DFT results

r2SCAN predicts that rhombohedral InMn6Nb2Ti4 (space group R-3m) has a formation enthalpy of -0.1 eV atom⁻¹.
LDA predicts that tetragonal Sn3Pd4Co2Sc3 (space group I4/mmm) has a V/N of 16 A^3/atom.
As measured, Cu3(AsO4)2 (P21/c) has a volume of 11.37 Å³/atom (diffraction). r2SCAN+U gives alpha-cupric arsenate (space group P21/c) a V/N of 11 A^3/atom.
r2SCAN predicts that tetragonal YCeH4 (space group P4/mmm) (remark: the magnetic order is undecided) has a magnetic moment of 0.2 μB/atom.